Computed values

Within DFT (r2SCAN), RuPd5 intermetallic (space group P-62m) (remark: doubtful: two programs disagree under PBEsol) is found to have a heat of formation of 0.16 eV per atom. Within DFT (r2SCAN), Al4C2SSe (space group I-4) (remark: without LO-TO splitting) is found to have an ω_max(Γ) of 760 cm^-1. Ag4Cu2Ga intermetallic (space group I4/mmm) was studied in r²SCAN-L, where its density of states N(E) averaged over approximately EF ± 0.2 eV equals 0.272 states/eV per atom. Within DFT-PBEsol, lanthanum silver silicide (LaAgSi) (space group I41md) is found to have a density of states N(E) averaged over approximately EF ± 0.2 eV of 0.799 states/eV per atom. RuRhNiAl3 intermetallic (space group P4mm) was studied in SevenNet-l3i5 (machine-learned potential), where its V/N equals 13.2 A^3/atom. Within PET-OMat-S (machine-learned potential), IrAuCu2 (space group R3m) is found to have a heat of formation of 0.13 eV per atom. Sn5S2Se2Te (space group R3m) was studied in PET-MAD-S 1.6 (machine-learned potential), where its lowest optical phonon frequency at Γ (imaginary shown as negative) equals 28.31 cm^-1. GeSbSe3 (space group R-3) (under uniaxial strain of +1% in the [1-100] direction, other dimensions fixed) was studied in LAK, where its theoretical energy band gap equals 0.53 eV. GeBi2S4 (space group R-3m) was studied in hybrid DFT (HSE06), where its theoretical energy band gap equals 1.21 eV. yttrium gold germanide (YAu3Ge) (space group P4mm) was studied in DFT-PBEsol, where its elastic stiffness coefficient c33 equals 193.2 GPa, its elastic stiffness coefficient c44 equals 29.66 GPa, its unscreened plasma energy averaged over polarisation directions equals 4.909 eV, its intraband plasma frequency ωp (E ∥ ab) equals 4.889 eV, its Drude plasma energy ħω_p along the c axis equals 4.948 eV and its ρ × λ (directional average) equals 13.68 10⁻¹⁶ Ω m². Ni3Pb intermetallic (space group P63/mmc) was studied in DFT-PBEsol, where its K0 equals 165 GPa. Within DFT-PBEsol, hafnium titanium silicide (HfTiSi) (space group I4/mmm) is found to have a K0 of 145 GPa. MgB2Se2S2 (space group Cm) was studied in DFT (LDA), where its MgB2S4–MgB2Se4 mixing energy (I4/m endmembers as reference) equals 5.251 meV/atom. MgVN2 (space group R-3m) was studied in DFT (r2SCAN), where its lattice parameter a equals 2.903 Å, its unit-cell edge length c equals 14.96 Å, its theoretical density equals 4.711 g/cm3 and its mean nearest-neighbour distance equals 2.062 Å. Within SG4, Sr2LiO2Br (space group R-3m) is found to have an average high-frequency dielectric constant of 3.341, a direction-averaged n(0) of 1.828 and an extraordinary minus ordinary refractive index of -0.108. Within r²SCAN+SOC, V3W2 intermetallic (space group R-3m) is found to have a V/N of 14.3 A^3/atom. Within DFT (r2SCAN), indium gallium yttrium nitride (InGaY2N4) (space group R3m) is found to have a theoretical density of 5.478 g/cm3, a mean nearest-neighbour distance of 2.118 Å, a lattice parameter a of 3.550 Å, a unit-cell edge length c of 34.87 Å and a ⟨d⟩ from the Y site to its 4 NNs of 2.234 Å. ZrAgAl (space group P-6m2) was studied in DFT (r2SCAN), where its lattice parameter a equals 4.502 Å, its unit-cell edge length c equals 3.186 Å, its theoretical density equals 6.713 g/cm3, its mean nearest-neighbour distance equals 2.749 Å, its minimum distance from Ag to its nearest neighbors equals 2.599 Å and its maximum first-shell bond length around silver equals 2.599 Å. Within r²SCAN+D3(BJ), orthorhombic SiS2 (space group Ibam) (-3% axial strain in the [100] direction) is found to have a theoretical Eg^dir of 3.544 eV. Within DFT (r2SCAN), A15 Nb3Pt (space group Pm-3n) is found to have a V/N of 17.3 A^3/atom. In the lab, it shows a volume of 17.16 Å³/atom (diffraction). Within hybrid DFT (HSE06), GeTe2 (space group P-3m1) is found to have a density of states N(E) averaged over approximately EF ± 0.2 eV of 0.525 states/eV per atom. HPbSeBr (space group C2/m) was studied in HSEsol, where its theoretical energy band gap equals 2.26 eV. Ge5C3 (space group I-42m) was studied in SCAN+rVV10, where its theoretical Eg^dir equals 0.398 eV. Cu2SnGeO6 (space group Pmm2) was studied in DFT (LDA) (remark: not the ground state), where its magnetic moment equals 0.09 μB/atom.